Simulation summary

| crystal | space group | theory | mean atomic volume [A^3/atom] | experiment |
|---|---|---|---|---|
| orthorhombic Ca5Al2Bi6 | No. 55 | r2SCAN+rVV10 | 30.5 | - |
| Hf2NbGe2 | P4/mbm | r2SCAN meta-GGA | 18.0 | - |
| tetragonal MgZr3Zn4 | No. 139 | r2SCAN meta-GGA | 17.9 | - |
| monoclinic AuGaTeSe | No. 9 | r2SCAN+rVV10 | 26.5 | - |
| orthorhombic Ca2Pt3Sn5 | No. 36 | r2SCAN meta-GGA | 22.0 | - |
| tolovkite (IrSbS) | - | r2SCAN meta-GGA | 18.7 | IrSbS (Pca21): volume = 18.23 Å³/atom (diffraction) |
| tetragonal lutetium tellurate (Lu2TeO6) | No. 136 | r2SCAN meta-GGA | 13.0 | - |
| rhombohedral Tm4S3 | No. 166 | r2SCAN+D4 | 21.5 | - |
| Cd6In | P4/mmm | r2SCAN meta-GGA | 23.7 | - |
| monoclinic Cu2Al2Te3Se | No. 5 | r2SCAN meta-GGA | 25.9 | - |
| AuCu3-type YSn3 | Pm-3m | r2SCAN meta-GGA | 25.9 | - |
| rhombohedral MnVS3 | No. 148 | r2SCAN meta-GGA | 17.7 | - |
| rhombohedral Nb7Rh | No. 166 | r2SCAN meta-GGA | 17.4 | - |
| monoclinic Pt4Ag7 | No. 8 | r2SCAN meta-GGA | 16.4 | - |
| tetragonal CdBeS2 | No. 122 | r2SCAN+rVV10 | 18.9 | - |
| double perovskite La2ZnPtO6 | - | r2SCAN+rVV10 | 12.5 | - |
| orthorhombic perovskite lanthanum gallium oxide | - | HSE06 hybrid DFT | 11.8 | volume = 11.74 Å³/atom (diffraction) |
| orthorhombic Y2AlSi2 | No. 71 | r2SCAN meta-GGA | 20.4 | volume = 20.17 Å³/atom (diffraction) |
| HfSnO4 | P2/c | r2SCAN+U | 12.1 | - |
| orthorhombic NdCo2In | No. 51 | r2SCAN meta-GGA | 19.4 | - |
| trigonal ZrSnSe4 | No. 164 | rev-vdW-DF2 | 25.8 | - |
| trigonal FeCo4Ga | No. 156 | r2SCAN meta-GGA | 11.4 | - |
| layered Li2MnO3 | No. 12 | r2SCAN+rVV10 | 8.1 | volume = 8.32 Å³/atom (diffraction) |
| tetragonal strontium pernitride (SrN2) | No. 139 | DFT-LDA | 14.2 | - |
| monoclinic Sr2MgUO6 | No. 14 | r2SCAN meta-GGA | 13.8 | - |
| cubic TaMo7 | No. 229 | r2SCAN meta-GGA | 15.9 | - |
| GaSiS3 | P-31m | r2SCAN+rVV10 | 19.9 | - |
| shandite-type Ni3Sn2S2 | R-3m | r2SCAN meta-GGA | 16.4 | volume = 16.25 Å³/atom (diffraction) |
| rhombohedral Cu5Ge | No. 155 | DFT (PBEsol) | 11.9 | - |
| Sr4Ir3C5 | C2/m | r2SCAN meta-GGA | 19.1 | - |
| orthorhombic CoPd2Te2 | No. 72 | r2SCAN meta-GGA | 18.4 | - |
| cubic LiMgPtGe | No. 216 | r2SCAN meta-GGA | 14.8 | - |